Simulation summary

compound	space group	case	lab value	method	remark	result
BiAlS2	C2/m, #12	tin incorporated on the aluminum sublattice (Sn_Al), 1 in 8	-	HISS	-	near-Fermi-level density of states (DOS, window half-width ≈ 0.4 eV) 0.078 states/eV per atom
Zn5CdS3Se3	R3, #146	neutral vacant sulfur site (Va_S) (site 2 of 3), 24-atom cell, from the pure elements	-	LDA	-	defect formation enthalpy ΔH_f 4.08 eV
CrRh4	I4/m	(110) surface, 12.6 Å film	-	v2-sregTM	-	near-Fermi-level density of states (DOS, window half-width ≈ 0.2 eV) 1.210 states/eV per atom; spin polarisation of the electronic states near the Fermi level 17.83 %; maximum spin magnetic moment on a single atom 2.289 μB
M-type LuTaO4	C2/c	Cr substituting for Lu, 1 in 4	-	MS-B86bl	-	calculated maximum gap around the Fermi energy 2.393 eV; calculated HOMO-LUMO energy gap ΔE_HL 2.393 eV
Y2I2Cl	C2/m, #12	hafnium incorporated on the yttrium sublattice (Hf_Y) (next to 1 Cl), 1 in 12	-	r2SCAN+D3(BJ)	-	a-axis lattice constant 17.28 angstrom; b 3.966 angstrom; unit-cell parameter c 12.03 angstrom; average distance from the dopant site to its nearest neighbor 2.586 angstrom; volume change per atom -1.075 %
BiSn2SbSe5	Cm, #8	-	-	r2SCAN	-	minimum interatomic distance 2.721 angstrom
MoWSe2Te2	P-3m1, #164	antimony incorporated on the tungsten sublattice (Sb_W), 1 in 6	-	HSE06	doubtful: it includes the strain energy of another functional's geometry	ΔE_sub 3.65 eV
Cu2ThP2	P-3m1, #164	(11-20) face, 5.9 Å film	-	HSE12s	-	E_vac − E_CBM 3.58 eV
Sc8S	P-62m	-	-	r2SCAN	-	near-Fermi-level density of states (DOS, window half-width ≈ 0.4 eV) 1.044 states/eV per atom
Ni4Pt4Mg	I4/mmm, #139	-	-	PBEsol+DMFT	-	max. long-lived d moment (PM state) 0.287 μB; maximum short-time (τ = 0) d-shell moment 1.036 μB; mass enhancement factor 1.716
Fe5Rh	C2/m	-	-	MACE-MPA-0 (machine-learned potential)	-	G_H 83.39 GPa; E_VRH 217.9 GPa; polycrystalline Poisson's ratio ν (Hill average) 0.307; longitudinal wave speed c_L in a polycrystal 5.948 km s⁻¹; aggregate shear-wave velocity V_S 3.140 km s⁻¹; Debye temperature from elastic constants 450.3 K
Zn2Ni3Ti	P4/mmm, #123	-	-	GAM	-	near-Fermi-level density of states (DOS, window half-width ≈ 0.2 eV) 0.717 states/eV per atom
FeTlBr3	Pnma, #62	(001) face, 7.5 Å film	-	PBEsol+DMFT	-	max. long-lived d moment (PM state) 3.883 μB; maximum short-time (τ = 0) d-shell moment 3.899 μB
Co2AsTe2	-	tin incorporated on the arsenic sublattice (Sn_As) in a sheet, 1 in 7	-	HSE06	doubtful: it includes the strain energy of another functional's geometry	ΔE_sub 0.98 eV
Al2FeLaO6	R3, #146	fluorine incorporated on the oxygen sublattice (F_O) (site 1 of 2), 16.7% F	-	r2SCAN	not the ground state	a-axis lattice constant 5.276 angstrom; unit-cell parameter c 13.16 angstrom; average distance from the dopant site to its 3 nearest neighbors 2.202 angstrom; volume change per atom 2.692 %
IrLi3O4	P-1, #2	-	-	M06-SX	-	calculated HOMO-LUMO energy gap ΔE_HL 2.623 eV; maximum spin magnetic moment on a single atom 1.263 μB
NbW3Mo	Fmm2	(010) surface, 4.5 Å film	-	r2SCAN+SOC	-	electron work function 4.64 eV
TlNaSbCl6	P312, #149	neutral native thallium interstitial (Tl_i), 27-atom cell, from the pure elements	-	r2SCAN-L	doubtful: it includes the strain energy of another functional's geometry	defect formation enthalpy ΔH_f -2.09 eV
Al4GaN2P3	Cm, #8	-	-	PBEsol	-	volume per atom 16.3 Å^3/atom
Cu3GeO4	Pmn21, #31	-	-	HSE06	-	maximum spin magnetic moment on a single atom 0.597 μB
wolframite-type MoMgO4	-	arsenic incorporated on the molybdenum sublattice (As_Mo), 1 in 4	undoped MoMgO4 (C2/m): band gap 4.97 eV (single crystal, optical absorption edge)	M05	-	calculated maximum gap around the Fermi energy 2.267 eV; calculated HOMO-LUMO energy gap ΔE_HL 2.255 eV; net μ_spin per cell 1 μB; maximum spin magnetic moment on a single atom 0.443 μB
AgRbO2	Cmcm, #63	(100) face, 9.3 Å film	-	r2SCAN	-	surface energy 0.21 J/m^2
In3Ni3LuY2	Amm2, #38	-	-	r2SCAN	-	formation enthalpy -0.56 eV atom⁻¹
In3Ga2As4Sb	Cm	-	-	vdW-DF3-opt2	-	calculated VBM–CBM gap 0.00 eV
AuPtLaSi2	P4/nmm, #129	(100) face, 10.8 Å film	-	PBEsol	-	electron work function 4.17 eV
PuMn2Si2	I4/mmm	(100) surface, 7.6 Å film	-	PBEsol+SOC	-	surface energy 2.28 J/m^2
Al2InBP4	R3m, #160	neutral phosphorus on the aluminum site (P_Al) (site 1 of 2), 32-atom cell	-	BLYP	-	calculated HOMO-LUMO energy gap ΔE_HL 0.000 eV
Hf3PdNiSi3	Amm2	-	-	r2SCAN	-	near-Fermi-level density of states (DOS, window half-width ≈ 0.4 eV) 0.392 states/eV per atom
Ni5Cr	P4/mmm, #123	-	-	LDA	-	near-Fermi-level density of states (DOS, window half-width ≈ 0.2 eV) 1.619 states/eV per atom; spin polarisation of the electronic states near the Fermi level -44.40 %; maximum spin magnetic moment on a single atom 0.583 μB
stannite Cu2ZnGeS4	I-42m	-	band gap 2.25 eV (stannite, 300 K, direct)	DD-r2SCANH	-	calculated maximum gap around the Fermi energy 1.504 eV; calculated HOMO-LUMO energy gap ΔE_HL 1.504 eV
AlNiRh2	Fm-3m, #225	(110) face, 8.3 Å film	-	HISS	-	calculated VBM–CBM gap 0.00 eV
K2CuNiF6	I4/mmm	-	-	SCAN+rVV10	-	maximum spin magnetic moment on a single atom 1.766 μB